gold tin indium selenide AuSnInSe3 (space group Cmcm), (010) facet, t_film = 13.9 Å / HISS+SOC / calculated electronic band gap: 1.74 eV
tungsten tantalum arsenide WTaAs3 (space group C2/m) / PET-OMat-S (machine-learned potential) / bulk modulus: 122 GPa
cesium rubidium yttrium iodide CsRb2YI6 (space group R3), Cs_Rb^{0} center (site 2 of 2), supercell of 30 atoms / DFT-LDA / calculated widest gap in the density of states around EF: 3.358 eV / calculated HOMO-LUMO energy gap ΔEHL: 3.358 eV
vanadium platinum nitride V3PtN (space group Pm-3m), C_N center, 1 out of 7 / AM05 / near-Fermi-level density of states (DOS, window half-width ≈ 0.4 eV): 0.926 states/eV per atom
La4AsTe7 (space group P-4m2) / r2SCAN meta-GGA / lattice parameter a: 4.480 Å / c-axis length: 18.77 Å
Ga2NAs (space group R3m), (11-20) facet, t_film = 7.2 Å / DFT (PBEsol) / E_vac − E_CBM: 4.41 eV
hafnium zirconium molybdenum carbide HfZr2MoC4 (space group C2/m), (010) facet, t_film = 6.4 Å / HSE06 hybrid DFT / calculated electronic band gap: 0.00 eV
Mn5NiS8 (space group I-4m2), Co substituting for Mn (6-fold site), 1 in 10 / GAM (remark: doubtful: it includes the strain energy of another functional's geometry) / energy of substitution: 0.89 eV
Re3P4 (space group P-1) / DFT (PBEsol) / near-Fermi-level density of states (DOS, window half-width ≈ 0.4 eV): 0.403 states/eV per atom
Ga2In4As5Sb (space group P2) / r2SCAN meta-GGA / calculated HOMO-LUMO energy gap ΔEHL: 0.064 eV
RhCoPt2 (space group R-3m), (11-20) surface, 4.0 Å film / HSEsol (remark: doubtful: it includes the strain energy of another functional's geometry) / surface energy: 2.30 J m⁻²
gold bismuth telluride AuBiTe (space group P213), (001) facet, t_film = 6.9 Å / HSE06 hybrid DFT / E_vac − E_CBM: 4.25 eV
SrTa4O11 (space group P6322), Hf substituting for Ta (site 2 of 2), 1 in 8 / DFT-LDA / total magnetic moment per cell: 1.001 μ_B / highest spin moment of any atom: 0.339 μ_B
strontium titanium oxide Sr6TiO8 (space group Fm-3m) / HSE06 hybrid DFT / lattice parameter a: 10.03 Å / mass per unit volume: 4.623 g cm⁻³ / nearest-neighbor distance averaged over all atoms: 2.284 Å / average distance between Sr and its 6 nearest neighbours: 2.537 Å
In4Se5S3 (space group Cm) / HSE06+D3(BJ) / enthalpy of mixing ΔH_mix from the C2/m end members InSe2 and InS2: 12.98 meV atom⁻¹
AlGe2Sb (space group I-42d) / DFT (PBEsol) / Debye temperature from elastic constants: 296.5 K
CdPb3S2Se2 (space group R-3m) / N12 (remark: doubtful: it includes the strain energy of another functional's geometry) / formation energy: -0.42 eV per atom
lanthanum ruthenium silicide LaRuSi2 (space group P21/m), (010) facet, t_film = 8.2 Å / PET-MAD-S 1.6 (machine-learned potential) / surface energy: 1.48 J m⁻²
NiAs-type MgTe (space group P63/mmc), (11-20) surface, 10.5 Å film / HSE12s / calculated electronic band gap: 1.74 eV [observed: bulk MgTe (F-43m): band gap = 3.5 eV (quoted in the Experimental column of Table 1)]
Sr2ZnPBi (space group Cmc21) / DFT-LDA (remark: doubtful: it includes the strain energy of another functional's geometry) / formation energy: -0.83 eV per atom
strontium calcium oxide SrCa4O5 (space group C2/m), (010) facet, t_film = 5.1 Å / DFT-LDA (remark: doubtful: it includes the strain energy of another functional's geometry) / surface energy: 1.97 J m⁻²
Zr-Ta compound ZrTa2 (space group P63/mmc), (10-10) facet, t_film = 9.6 Å / r2SCAN meta-GGA / near-Fermi-level density of states (DOS, window half-width ≈ 0.2 eV): 1.255 states/eV per atom
ZrHfS2Te2, V_Te^{0} center (next to 2 Hf and 1 Zr) in a sheet, supercell of 36 atoms / AM05 / work function Φ: 4.72 eV
YNi4Zn8 (space group C2/m), neutral Zn-on-Ni antisite, 26-atom cell, from the pure elements / r2SCAN meta-GGA / ΔEf: 0.24 eV
sodium lithium beryllium arsenide NaLiBe2As2 (space group P-3m1), (11-20) facet, t_film = 7.6 Å / DFT-LDA / valence band maximum below the vacuum level: 4.66 eV
Ti-Nb compound TiNb10 (space group C2/m), (001) facet, t_film = 18.5 Å / r2SCAN meta-GGA / work function Φ: 3.69 eV
Al2Cu, (010) film, about 8 Å thick ({110} on the underlying cubic axes), with Co for the outermost Cu / r2SCAN meta-GGA / work function Φ: 4.30 eV
Sr-Pd-Au-In compound Sr2PdAuIn4 (space group Amm2), (010) facet, t_film = 4.6 Å / HSE06 hybrid DFT / work function Φ: 3.31 eV
Ir3RhAl4 (space group I4/mmm), Pb substituting for Al, 1 in 16 / AM05 (remark: doubtful: it includes the strain energy of another functional's geometry) / energy of substitution: 4.36 eV
scandium rhodium silicide ScRh2Si (space group I4/mmm), (100) facet, t_film = 8.2 Å / r2SCAN+SOC / work function Φ: 3.88 eV
Cu2CaGeS4 (space group I-42m), (100) facet, t_film = 14.5 Å / SG4 / valence band maximum below the vacuum level: 4.88 eV
calcium rhodium germanide CaRhGe2 (space group C2/m), V_Ge^{0} center (site 3 of 3), supercell of 32 atoms / DFT (PBEsol) / near-Fermi-level density of states (DOS, window half-width ≈ 0.4 eV): 0.498 states/eV per atom